formula, symmetry, system, functional, result, experiment
wurtzite AlAs, P63mc, -1.2% uniaxial strain along [0001], HSE06 hybrid DFT, theoretical minimum direct band gap 2.455 eV, "unstrained AlAs (zincblende, F-43m): smallest direct gap 3.1 eV (low temperature)"
barium aluminate, "C2, monoclinic", uniaxially strained by -3.6% along [001], HSE06 hybrid DFT, theoretical minimum direct band gap 6.123 eV, unstrained BaAl2O4 (P63): band gap 5.8 eV (approximate)
AlBP2, "R3m, rhombohedral", -, N12-SX, theoretical minimum direct band gap 2.554 eV, -
chalcopyrite magnesium silicon arsenide, -, -3% isotropic strain within the (110) plane, r2SCAN meta-GGA, theoretical minimum direct band gap 1.256 eV, unstrained MgSiAs2 (I-42d): optical gap 1.83 eV (at an unstated temperature)
ordered In1.5Al0.5S3, "Cm, monoclinic", -, DD-RSH-CAM, theoretical minimum direct band gap 2.469 eV, -
NbFeAs, "F-43m, cubic", -, HSE06 hybrid DFT, theoretical minimum direct band gap 2.291 eV, -
calcium fluoride, "Fm-3m, cubic", uniaxially strained by -1.5% along [111], GW (G₀W₀@r²SCAN), theoretical minimum direct band gap 11.17 eV, unstrained CaF2 (Fm-3m): smallest direct gap 12.1 eV (far-UV reflectance)
Sc3GaAl2N6, "P-3m1, trigonal", -, WC, theoretical minimum direct band gap 1.857 eV, -
TiO3, "Cmcm, orthorhombic", -, HSEsol+SOC, theoretical minimum direct band gap 3.882 eV, -
ordered Hg0.5Zn0.5S, "P3m1, trigonal", -, LC-ωPBE, theoretical minimum direct band gap 6.144 eV, -
PdF2-type magnesium fluoride, -, at 8 GPa, GGA-PBEsol, theoretical minimum direct band gap 7.325 eV, MgF2 (P42/mnm) at ambient pressure: band gap 12.4 eV (reflectance)
Ga4B2N4AsP, "Cm, monoclinic", -, HSE06 hybrid DFT, theoretical minimum direct band gap 2.011 eV, -
AuCuAl2Se4, "I-4, tetragonal", shear strain of +3.38% between the [100] and [001] directions, r²SCAN0, theoretical minimum direct band gap 2.656 eV, -
HfGeSi2O8, Immm, -, DD-PBE0, theoretical minimum direct band gap 5.291 eV, -
Li2TiO3, Imm2, -, DFT-LDA, theoretical minimum direct band gap 2.600 eV, -
ordered Ge0.1Si0.9, "Imm2, orthorhombic", -, GW (G₀W₀@PBE), theoretical minimum direct band gap 1.219 eV, -
silicon phosphide, "R-3m, rhombohedral", -, HSE06+D3(BJ), theoretical minimum direct band gap 2.752 eV, SiP (Cmc21): band gap 1.71 eV
ordered Al2Se1.5S1.5, "Cm, monoclinic", uniaxially strained by -1% along [001], EV93, theoretical minimum direct band gap 1.953 eV, -
FeSi-type ruthenium monosilicide, -, -, HISS, theoretical minimum direct band gap 1.209 eV, band gap 0.26 eV (electrical transport)
Cd3ZnSe3Te, "Pm, monoclinic", -1.6% isotropic strain within the (010) plane, LC-ωPBE, theoretical minimum direct band gap 6.226 eV, -
Ge3Sn3Se2Te4, "C2/m, monoclinic", -, HSE06 hybrid DFT, theoretical minimum direct band gap 0.355 eV; directionally averaged hole effective mass (harmonic mean) 0.049 m₀, -
WZ indium phosphide, -, shear strain of +3% between the [11-20] and [0001] directions, GGA-PBEsol, theoretical minimum direct band gap 0.612 eV, "InP (P63mc): band gap 1.42 eV (nanostructure, 300 K, photoluminescence)"
magnesium cyanamide, "R-3m, rhombohedral", -, GW (G₀W₀@r²SCAN), theoretical minimum direct band gap 6.742 eV, -
Cu2GaBTe4, "I-4, tetragonal", "+1% uniaxial deformation along [100], cell otherwise fixed", r²SCAN+D4, theoretical minimum direct band gap 1.236 eV, -
ordered Hg0.5Zn0.5O, "C222, orthorhombic", -, HISS, theoretical minimum direct band gap 0.990 eV, -
silver cyanide, "P6mm, hexagonal", -, HSE06+D3, theoretical minimum direct band gap 4.227 eV, -
VSbO5, "C2/c, monoclinic", -, HSE06 hybrid DFT, theoretical minimum direct band gap 3.615 eV, -
TlSe-type thallium indium ditelluride, -, -, HSE06 hybrid DFT, theoretical minimum direct band gap 0.895 eV, -
BeZnSTe, "R3m, rhombohedral", uniaxially strained by +1.6% along [0001], HSE06 hybrid DFT, theoretical minimum direct band gap 1.660 eV, -
ordered BaSe0.8Te0.2, "Immm, orthorhombic", -, DD-r²SCANH, theoretical minimum direct band gap 3.323 eV, -
AcSCl, F-43m, -, BLYP+SOC, theoretical minimum direct band gap 3.712 eV, -
C4O6, "P21/c, monoclinic", at 2 GPa, HSE06+D3(BJ), theoretical minimum direct band gap 5.255 eV, -